Computed values

| Formula | Symmetry | Case | Functional | Remark | Result | expt. |
|---|---|---|---|---|---|---|
| LaCuAlSi2 | I-4m2 | - | PET-OMat-S (machine-learned potential) | - | modulus of rigidity (Hill average) 35.55 GPa; Young's modulus (Voigt–Reuss–Hill average) 94.72 GPa; C11 152.7 GPa; C12 52.71 GPa; C13 79.61 GPa; C33 118.5 GPa | - |
| SnGe9Si2 | Cm | neutral Si-on-Ge antisite (site 8 of 9), 36-atom cell | DFT-r2SCAN | - | mean radial shift ⟨Δr⟩ of the defect's first neighbours (negative if inward) -0.041 Å; maximum host-atom displacement 0.045 Å | - |
| Cd6SSeTe4 | Cm | neutral V_Te (site 2 of 4), calculated in a cell of 24 atoms | DFT-HSE06 | - | computed width of the largest electronic gap close to E_F 1.428 eV; computed energy gap between occupied and unoccupied states 1.428 eV | - |
| CuGaOS (110) surface | P2_1/c | 8.9 Å thick film | DFT-PBEsol | - | surface energy γ 0.37 J/m² | - |
| LuScS2Br2 | Pmm2 | 2D sheet, layer count 2 | DFT-r2SCAN | - | computed smallest direct gap 2.584 eV | - |
| Na2LiWO3F3 | R3 | - | DFT-HSE06 | doubtful: it includes the strain energy of another functional's geometry | energy relative to the composition-weighted average of Na3WO3F3 and Li3WO3F3 in their R3 forms 7.459 meV per atom | - |
| PdAu2Cu2Zn2 | - | (001) film, about 12 Å thick (on the ordered crystal's own axes), with In for the outermost Au | DFT-HSE06 | - | electronic DOS in a window of about ±0.2 eV centered on the Fermi energy 0.284 states/eV per atom | - |
| CdI2-type SiS2 | P-3m1 | Se_S, sublattice concentration 1/36 | r²SCAN+D3(BJ) | - | lattice parameter a 3.280 Å; c lattice constant 5.862 Å; average of the 3 shortest interatomic distances from the doping site 2.417 Å; volume change per atom 0.580 % | - |
| Cu3Au-type Ni3In | - | - | DFT-PBEsol | - | lattice parameter a 3.683 Å; ρ_calc 9.669 g/cm³; ⟨d_NN⟩ 2.604 Å; minimum interatomic distance 2.604 Å | a = 3.75 Å (powder) |
| TaCo5 (100) surface | Cmmm | 3.6 Å thick film | DFT (LDA) | - | electronic DOS in a window of about ±0.2 eV centered on the Fermi energy 1.828 states/eV per atom; highest spin magnetic moment among all atomic sites 1.574 μB | - |
| ceria (CeO2) | - | Hf_Ce, sublattice concentration 1/8 | DFT-HSE06 | doubtful: it includes the strain energy of another functional's geometry | substitution energy 0.85 eV | - |
| TbPo | Fm-3m | - | DFT-PBEsol | - | magnetic moment 2.79 Bohr magnetons per atom | - |